Simulation summary

According to HSEsol, AlPb2TaO6 [Pmm2] has a theoretical band gap of 2.51 eV.
At the MACE-MPA-0 (machine-learned potential) level, gamma-MoC [P-6m2] shows a bulk modulus B of 366 GPa.
According to RPBE+SOC, bct C [I4/mmm] has a theoretical lowest direct bandgap of 4.668 eV. Experimentally, C (diamond) has a smallest direct gap of 7.3 eV (E0' transition).
According to DFT-PBE, As1 Cd3 Sb1 [Cmme] has an a of 8.746 angstrom, a lattice constant b of 9.781 angstrom, a length of lattice vector c of 6.844 angstrom, a theoretical density of 6.058 g/cc and an average nearest-neighbour interatomic distance of 2.819 angstrom.
According to DFT-PBEsol, Ag2 Ba1 Sb4 Zr1 [P4mm] has a heat of formation of -0.43 eV/atom.
At the HSEsol level, TiCr3N4 [Pm-3m] (remark: not the ground state) shows a net magnetization of 1.03 μB/atom.
According to LDA (VWN), CoNi3Si4 [R3] (+2% uniaxial strain along [0001]) has an electronic density of states near the Fermi level (within about 0.2 eV) of 0.296 states/eV per atom.
According to DFT (LDA), C4 Ta3 Zr1 [Pmm2] (remark: doubtful: it includes the strain energy of another functional's geometry) has a heat of formation of -0.20 eV/atom.
At the DFT (LDA) level, La3LuO6 [Cm] (remark: doubtful) shows a directionally averaged hole effective mass (harmonic mean) of 2.720 m_e.
According to DFT-PBEsol, O2 Sc2 Se1 [I4/mmm] (under 15 GPa) has an a of 3.469 angstrom, a length of lattice vector c of 10.69 angstrom, a theoretical density of 5.186 g/cc, an average nearest-neighbour interatomic distance of 2.203 angstrom, a minimum first-shell coordination distance d_min of Sc of 2.014 angstrom and a longest Sc–neighbour distance in the first coordination sphere of 2.014 angstrom.
According to GFN1-xTB (tight binding), C1 Ge2 Si1 [P-4m2] ((001) in-plane biaxial strain of -1%) has a mean atomic volume of 17.8 Å3/atom.
According to DFT-PBEsol, Nb2O5 [P2/m] has a theoretical lowest direct bandgap of 2.530 eV. Measurements on Nb2O5 (orthorhombic, Pbam) find a band gap of 3.5 eV.
According to HSE06@PBE, Ge1 N8 Si4 Sn1 [Pm] (+1% biaxial strain in (001), no Poisson relaxation) has a theoretical lowest direct bandgap of 4.063 eV.
According to MACE-MPA-0 (machine-learned potential), Cu1 O2 S1 V1 [P4/mmm] has a mean atomic volume of 14.0 Å3/atom.
At the MACE-MPA-0 (machine-learned potential) level, Bi2 Mn1 Sr1 [I-4m2] (+2.25% uniaxial deformation along [110]) shows a mean atomic volume of 30.7 Å3/atom. Measurements on unstrained Bi2 Mn1 Sr1 (I4/mmm) find a volume of 30.32 Å³/atom (diffraction).
At the DFT-PBE level, ordered Hf0.75Zr0.25O2 [P-4m2] ((001) in-plane biaxial strain of -1%) (remark: doubtful) shows a directionally averaged hole effective mass (harmonic mean) of 1.212 m_e.